Computed values

Compound & Symmetry & System & Functional & Remark & Volume [A^3/atom] & lab value \\
\hline
MnBO$_3$ & R$\bar{3}$c, #167 & - & TM & - & 9.0 & - \\
Co$_2$BaGe & P6$_3$/mmc, #194 & at p = 1.5 GPa & DFT (r2SCAN) & doubtful & 21.2 & - \\
MnTaMoIr & F-43m & - & WC & - & 14.9 & - \\
BaRhO6I & P312 & at 5 GPa & CHGNet 0.3.0 (machine-learned potential) & - & 15.0 & - \\
GaIn$_3$As$_2$Sb$_2$ & Pmm2, #25 & +0.5% [010] uniaxial strain & DFT-PBEsol & - & 29.8 & - \\
lanthanum orthotantalate (LaTaO$_4$) & Pbca, #61 & ε$_{biax}$ = -1.2% in the (001) plane & PET-OMAD-S (machine-learned potential) & doubtful & 13.9 & unstrained LaTaO4 (Pbca): volume = 13.66 Å³/atom (diffraction) \\
Nb5Ir & Cmmm & at 4 GPa & DFT (r2SCAN) & - & 16.9 & - \\
AZTS (Ag$_2$ZnSnS$_4$) & I$\bar{4}$2m, #121 & - & hybrid DFT (HSE06) & - & 23.2 & - \\
Be2F3I & Cm & +1.5% uniaxial strain along [010] & HSE06+D3 & - & 20.3 & - \\
Pb$_3$InPd$_2$ & Fmm2, #42 & - & optPBE-vdW & - & 23.9 & - \\
ZnAuY$_4$ & P4/mmm, #123 & ε$_{biax}$ = +1.2% in the (001) plane & BEEF-vdW & - & 27.0 & - \\
In$_3$AuP$_2$Te$_2$ & P$\bar{4}$m2, #115 & - & DFT (r2SCAN) & - & 29.4 & - \\
InPd$_3$ & Pm$\bar{3}$m, #221 & ε$_{biax}$ = +1.2% in the (110) plane & DFT-PBEsol & - & 15.8 & - \\
Ir$_3$RuO$_8$ & Immm, #71 & - & DFT-PBEsol & - & 10.5 & - \\
Bi2Se & P-3m1 & - & rev-vdW-DF2 & - & 31.8 & - \\
lanthanum gallium oxide (LaGaO$_3$) & Pm$\bar{3}$m, #221 & - & WC & - & 11.8 & LaGaO3 (Pnma): volume = 11.78 Å³/atom (diffraction) \\